Calculations on a (010) slab of monoclinic ordered Ta₀.₅Nb₀.₅C (space group C2/m) (4.7 Å film) with GGA-PBEsol yield a surface energy of 3.64 J/m2.
Calculations on a neutral platinum antisite on the sulfur site in monoclinic Pt₃S₂Se₄ (space group C2/m) (27-atom cell, from the pure elements) with PET-OMAD-S (machine-learned potential) yield a defect formation energy of 0.55 eV.
Calculations on trigonal ordered Si₁.₅Sn₀.₅C (space group P321) with GGA-PBEsol yield a hole mass (harmonic mean over directions) of 0.304 m_e, a shear modulus (Hill average) of 92.07 GPa, a Young's modulus (Hill average) of 225.6 GPa, a highest zone-centre vibration of the computed cell of 921.5 cm⁻¹, an energy of mixing from SiSn and SiC in the P-6m2 structure of 189.4 meV/atom and a Poisson's ratio (Hill average) of 0.225.
Calculations on a 2D sheet of monoclinic ZnPS₃ (space group C2/m) (1 layer) with PBEsol+D3 yield a mean electron mass of 0.26 m_e.
Calculations on a neutral selenium antisite on the molybdenum site in trigonal ordered Mo₀.₅W₀.₅Se₂ (space group P3̄m1) (36-atom cell) with DFT-LDA (remark: doubtful) yield a net spin moment of the cell of 0.000 μB and a largest spin moment on one atom of 0.000 μB.
Calculations on arsenic incorporated on the selenium sublattice in orthorhombic ordered PbS₀.₅Se₀.₅ (space group Pmmn) (1 in 8) with GGA-PBE (remark: doubtful) yield a substitution energy of 1.46 eV.
Calculations on SnSi2S6 (space group C2) with HSE06@PBE yield a theoretical band gap of 2.49 eV.
With vdW-DF-cx, we obtain for chlorine incorporated on the selenium sublattice (site 1 of 3) in monoclinic ordered BiSbS₁.₅Se₁.₅ (space group Cm) (1 in 9) (remark: doubtful: it includes the strain energy of another functional's geometry) a substitution energy of -0.25 eV.
With HSE, we obtain for a sheet of InSbTeSe2 (remark: doubtful) an ionization energy of 5.89 eV.
Calculations on tetragonal TaWMo (space group I4mm) with GGA-PBEsol yield a density of states within about 0.4 eV of the Fermi level of 0.446 states/eV per atom.
With GGA-PBEsol, we obtain for Cu3Au-type ScIr₃ a volume of 14.8 Å³/atom.
Calculations on lithium incorporated on the magnesium sublattice in orthorhombic MgScB₄ (space group Pmmm) (1 in 4) with PET-OMat-S (machine-learned potential) yield a substitution energy of 0.43 eV.
With GGA-PBE, we obtain for a (010) slab of orthorhombic ordered Sn₀.₅Ge₀.₅O₂ (space group Cmmm) (10.0 Å film) an electron affinity of 6.31 eV.
With HSE, we obtain for a (112̄0) slab of rhombohedral ordered Cd₀.₅Zn₀.₅Se₀.₅Te₀.₅ (space group R3m) (8.6 Å film) a theoretical smallest direct gap of 2.426 eV.
Calculations on a (112̄0) thin film of ordered Ga₀.₅Al₀.₅P (about 8 Å thick ({110} on the underlying cubic axes), with Sb for the outermost P) with HSE06@PBE yield a theoretical smallest direct gap of 0.965 eV.
With PW91, we obtain for a (100) thin film of titanium(IV) oxide (about 12 Å thick) an ionization energy of 6.07 eV.
Calculations on Ca2CuAl7 (space group P4mm) with vdW-DF-cx yield a density of states within about 0.4 eV of the Fermi level of 0.267 states/eV per atom.
Calculations on a (112̄0) slab of trigonal IrCoNiSi₆ (space group P3m1) (7.7 Å film) with GGA-PBEsol yield a work function of 4.92 eV.
With GGA-PBEsol, we obtain for monoclinic Hf₂PbSi₃N₈ (space group Pm) a mean electron mass of 0.39 m_e.
Calculations on a 2D sheet of trigonal ZrSSe (space group P3̄m1) (3 layers) with rSCAN (remark: doubtful) yield an electron affinity of 5.39 eV.
Calculations on a (110) thin film of HfCoSi (about 8 Å thick (on the ordered crystal's own axes), with Pt for the outermost Co) with r2SCAN+rVV10 yield a density of states within about 0.2 eV of the Fermi level of 0.705 states/eV per atom.
With MACE-MPA-0 (machine-learned potential), we obtain for a (010) slab of costibite cobalt sulfoantimonide (space group Pmn2₁) (9.7 Å film) a surface energy of 1.41 J/m2.
Calculations on InGaSbP (space group I212121) with GGA-PBEsol yield an energy of mixing from InGaSb2 and InGaP2 in the P-4m2 structure of 25.49 meV/atom.
With LDA (VWN), we obtain for rhombohedral boron nitride a theoretical smallest direct gap of 4.524 eV. When BN (hexagonal (h-BN), P63/mmc) is measured, the smallest direct gap is 6.45 eV (film, doped, 300 K, photocurrent excitation spectroscopy).
With revPBE+D3(BJ), we obtain for a (001) slab of rock-salt lithium bromide (space group Fm3̄m) (10.8 Å film) an ionization energy of 6.80 eV.
Calculations on monoclinic Mg₂ZnCd₃O₆ (space group Cm) with GGA-PBEsol yield a theoretical band gap of 0.67 eV.
Calculations on a (010) slab of orthorhombic Zr₄CN (space group Cmmm) (11.5 Å film) with GGA-PBEsol yield a density of states within about 0.2 eV of the Fermi level of 0.795 states/eV per atom.
Calculations on a (112̄0) slab of rhombohedral Ag₂In (space group R3̄m) (7.8 Å film) with MACE-MPA-0 (machine-learned potential) yield a surface energy of 0.51 J/m2.
With GGA-PBEsol, we obtain for a neutral germanium vacancy (site 3 of 3) in orthorhombic ZrGe₃O₈ (space group Pmmm) (36-atom cell, from the pure elements) a defect formation energy of 10.60 eV.
Calculations on L12 CuNi₃ with MEAM (force field) yield an elastic Debye temperature of 450.9 K.
Calculations on TaW3S8 (space group P-6m2) with GFN1-xTB (tight binding) yield a density of states within about 0.4 eV of the Fermi level of 0.255 states/eV per atom, a shear modulus (Hill average) of 29.97 GPa, a Young's modulus (Hill average) of 77.46 GPa, an elastic constant C11 of 190.8 GPa, an elastic constant C12 of 42.82 GPa and an elastic constant C13 of 14.30 GPa.
With TPSS, we obtain for a (111) slab of antifluorite dilithium sulfide (space group Fm3̄m) (13.2 Å film) a theoretical band gap of 3.73 eV.